Calculated properties

With HSEsol, we obtain for zinc aluminum selenide (Zn2Al2Se5) in Cc a computed lowest direct bandgap of 2.93 eV, a calculated density of 4.59 g/cm³ and a decomposition energy ΔEd (compound minus competing phases) of 10 meV/atom.

Calculations on pyrite-type ZnS2 with HSE06 hybrid DFT yield a computed lowest direct bandgap of 2.94 eV, a calculated density of 4.06 g/cm³ and a decomposition energy ΔEd (compound minus competing phases) of 158 meV/atom.

Calculations on NiAl3Si2O10 in Pnn2 with HSE06 hybrid DFT yield a computed lowest direct bandgap of 3.04 eV.

With r2SCAN meta-GGA, we obtain for samarium tungsten oxide (Sm6WO12) in R-3 (remark: 4f levels left out) a computed lowest direct bandgap of 3.40 eV.

With HSE06 hybrid DFT, we obtain for Sc2Ti2O5Se2 in I4/mmm a computed lowest direct bandgap of 1.29 eV.

With HSE06 hybrid DFT, we obtain for ilmenite-type ZnSiO3 in R-3 a computed lowest direct bandgap of 6.17 eV.

Calculations on La2BiInO7 in Imma with HSE06 hybrid DFT yield a computed lowest direct bandgap of 2.15 eV and a computed Eg^SOC of 2.18 eV.

Calculations on Al1 As4 Li1 Si2 in Pmn21 with r2SCAN meta-GGA yield a computed lowest direct bandgap of 0.87 eV.

With r2SCAN meta-GGA, we obtain for bismuth scandium oxide (BiScO4) in P2/c a computed lowest direct bandgap of 1.67 eV and a computed Eg^SOC of 1.71 eV.

Calculations on magnesium cadmium oxide (Mg7Cd2O9) in Immm with HSE06 hybrid DFT yield a computed lowest direct bandgap of 4.07 eV and a computed Eg^SOC of 4.07 eV.

With HSE06 hybrid DFT, we obtain for gallium hafnium selenide (Ga2HfSe4) in R3m a computed lowest direct bandgap of 2.05 eV and a computed Eg^SOC of 1.07 eV.

With r²SCAN+U, we obtain for Co2Ti3O8 in R-3m a computed lowest direct bandgap of 2.40 eV.

Experiment gives PbO (P4/nmm) a smallest direct gap of 2.84 eV (300 K, optical absorption) and a band gap of 1.9 eV (tetragonal, indirect). Calculations on PbO in P4/nmm with HSE06 hybrid DFT yield a computed lowest direct bandgap of 2.98 eV and a computed Eg^SOC of 2.18 eV.

Calculations on Bi1 Mn1 S3 Sb1 Se1 in Cmc21 with HSE06 hybrid DFT yield a computed lowest direct bandgap of 1.85 eV.

Calculations on Li3Sb(OH)6F2 in R-3m with HSE06 hybrid DFT yield a computed lowest direct bandgap of 5.91 eV.

With HSE06 hybrid DFT, we obtain for MgTiV2O8 in C2/m a computed lowest direct bandgap of 3.89 eV, a calculated density of 3.45 g/cm³ and a decomposition energy ΔEd (compound minus competing phases) of 27 meV/atom.